Computed values

Task: estimate the r²SCANh result for Nd₃Ga₃Ge₂O₁₀S₃ (space group P6̄2c).
Answer: length of lattice vector a 10.039 Å and c-axis length 7.350 Å
Experiment gives it a = 10.016, c = 7.337 Å (hexagonal, single crystal).

Task: estimate the PBEsol result for YNi2B2C (space group I4/mmm).
Answer: length of lattice vector a 3.503 Å and c-axis length 10.319 Å
As measured, it has a = 3.53, c = 10.57 Å (body-centered tetragonal, single crystal, x-ray diffraction).

Q: What does PBE0 give for K₂ZnSn₂Se₆ (space group P4/ncc)?
A: The length of lattice vector a is 8.388 Å and the c-axis length is 19.731 Å.
In experiments on it, a = 8.151, c = 19.57 Å (293 K, diffraction).

Q: What does r2SCAN give for α-ThSi2-type LaSi₂?
A: The length of lattice vector a is 4.381 Å and the c-axis length is 13.667 Å.
In the lab, it shows a = 4.31, c = 13.8 Å (β, α-ThSi2 type).

Q: What does r2SCAN give for cubic Cs₂SnBr₆?
A: The length of lattice vector a is 10.987 Å.
In the lab, it shows a = 10.79 Å (J1_1 (K2PtCl6 type), diffraction).

Q: What does HSE06 give for D03 Fe₃Al?
A: The length of lattice vector a is 5.903 Å.
In experiments on it, a = 5.792 Å (BiF3 type (D03)).

Q: What does LDA give for defect chalcopyrite CdIn₂Te₄?
A: The length of lattice vector a is 6.152 Å and the c-axis length is 12.279 Å.
Measurements on it find a = 6.205, c = 12.41 Å (defect chalcopyrite, 298 K).

Task: estimate the revTPSS result for chalcopyrite CuGaTe₂.
Answer: length of lattice vector a 6.015 Å and c-axis length 12.006 Å
In the lab, it shows a = 6.013, c = 11.92 Å (chalcopyrite).

Task: estimate the vdW-DF3-opt2 result for Re₂Al (space group I4/mmm).
Answer: length of lattice vector a 2.984 Å and c-axis length 9.614 Å
Experiment gives Re2Al (I4/mmm) a = 2.98, c = 9.58 Å (powder).

Q: What does PBE+D3 give for cubic Laves phase TmPt₂?
A: The length of lattice vector a is 7.563 Å.
When it is measured, a = 7.556 Å (diffraction).

Q: What does PBEsol give for La3Te4 (space group I-43d)?
A: The length of lattice vector a is 9.528 Å.
In the lab, it shows a = 9.628 Å (diffraction).

Q: What does RPBE give for CaAl₂Si₂O₇(OH)₂·H₂O (space group Cmcm)?
A: The length of lattice vector a is 5.971 Å, the cell parameter along the b axis is 9.037 Å and the c-axis length is 13.371 Å.
Experimentally, it has a = 5.847, b = 8.79, c = 13.128 Å (295 K, diffraction, on the paper's own axes).

Task: estimate the r²SCAN+D3 result for 3R-AgInO₂.
Answer: length of lattice vector a 3.269 Å and c-axis length 18.922 Å
As measured, AgInO2 (R-3m) has a = 3.276, c = 18.875 Å (3-layer polytype, powder X-ray diffraction).

Q: What does r²SCAN+D3 give for skutterudite CoAs3 (space group Im-3)?
A: The length of lattice vector a is 8.156 Å.
Experiment gives it a = 8.195 Å (diffraction).

Task: estimate the LAK result for Ba₃Sr₂Ti₅O₁₅ (space group C2/m).
Answer: length of lattice vector a 16.927 Å, cell parameter along the b axis 5.647 Å, c-axis length 6.916 Å and β angle 105.80 °

Q: What does r²SCAN+rVV10 give for Cs₂In₂(Te₄O₁₀)(TeO₃)₂ (space group P1̄)?
A: The length of lattice vector a is 5.806 Å, the cell parameter along the b axis is 7.705 Å, the c-axis length is 11.281 Å, the unit-cell parameter α is 79.61 °, the β angle is 89.35 ° and the unit cell angle ∠(a, b) is 68.94 °.